DFT results

At the LDA level, Pb3GeO4 in Cm shows a formation energy from the elements of -1.2 eV/atom.
At the rev-vdW-DF2 level, cubic tungsten trioxide (-1% axial strain in the [001] direction) shows an E<sub>strain</sub> of 2.775 meV/atom and a uniaxial stress (+ tensile, − compressive) of -6.584 GPa.
At the GGA-PBEsol level, ordered Ga<sub>0.75</sub>Al<sub>0.25</sub>P<sub>0.5</sub>As<sub>0.5</sub> in P3m1, no. 156 shows an average volume per atom of 21 Å³/atom.
According to r²SCAN+rVV10, ordered GaP<sub>0.25</sub>As<sub>0.75</sub> in Amm2, no. 38 ((001) in-plane biaxial strain of -1.5%) (remark: doubtful) has an electron band mass of 0.10 m0. Measurements on GaP0.25As0.75 (alloy, F-43m) find an electron mass of 0.15 m_e (5.7e+18 carriers per cm³, 300 K, n-type, reflectivity and Faraday rotation).
At the PET-OMat-S (machine-learned potential) level, RhPt<sub>2</sub>Pd<sub>2</sub>Au<sub>3</sub> in P2/m, no. 10 shows an average volume per atom of 16 Å³/atom.
At the LDA level, FeCo<sub>2</sub>Ni in Cmmm, no. 65 ((001) in-plane biaxial strain of -1.5%) shows a net magnetization of 1.7 μB/atom.
At the GGA-PBE level, SrNbO<sub>3</sub> in Imma, no. 74 shows an average volume per atom of 13 Å³/atom. As measured, SrNbO3 (Pnma) has a volume of 13.07 Å³/atom (diffraction).
At the PBE+D3 level, a two-dimensional (2D) nanosheet of cadmium iodide shows an ionisation energy of 6.4 eV.